Simulation summary

With PET-OMAD-S+D3(BJ) (machine-learned potential), we obtain for Mo₂SSe₃ [P3m1, no. 156] a mean atomic volume of 18 Å^3/atom.

Calculations on CuTlO2 [R-3m] with PET-OMat-S (machine-learned potential) yield a mean atomic volume of 13 Å^3/atom.

With DFT-PBEsol, we obtain for Ni₂CdO₄ [Fd3̄m, no. 227] (spins ferromagnetic) a mean atomic volume of 11 Å^3/atom.

Calculations on Sn₃P₄ [P6₃/m, no. 176] with DFT-PBE yield a mean atomic volume of 30 Å^3/atom.

Calculations on AlInAsSb [R3m, no. 160] with SevenNet-l3i5 (machine-learned potential) yield a mean atomic volume of 30 Å^3/atom.

Calculations on NbTaO₅ [Pmm2, no. 25] with DFT-r2SCAN yield a mean atomic volume of 14 Å^3/atom.

With DFT-PBE, we obtain for Ta₂YLaO₈ [P2, no. 3] a mean atomic volume of 13 Å^3/atom.

Calculations on MoTiBa₂O₆ [Fm3̄m, no. 225] with DFT-PBEsol yield a mean atomic volume of 13 Å^3/atom.

Calculations on LuYO₃ [R32, no. 155] with DFT-PBE yield a mean atomic volume of 14 Å^3/atom.

With GFN1-xTB (tight binding), we obtain for NbSi₇C₈ [Cm, no. 8] a mean atomic volume of 12 Å^3/atom.

With revPBE, we obtain for WC-type TaC [P-6m2] a mean atomic volume of 12 Å^3/atom. Experimentally, TaC (Fm-3m) has a volume of 11.04 Å³/atom (diffraction).

With EAM (force field), we obtain for CuAl [R3̄m, no. 166] a mean atomic volume of 13 Å^3/atom. In the lab, CuAl (C2/m) shows a volume of 14.03 Å³/atom (diffraction).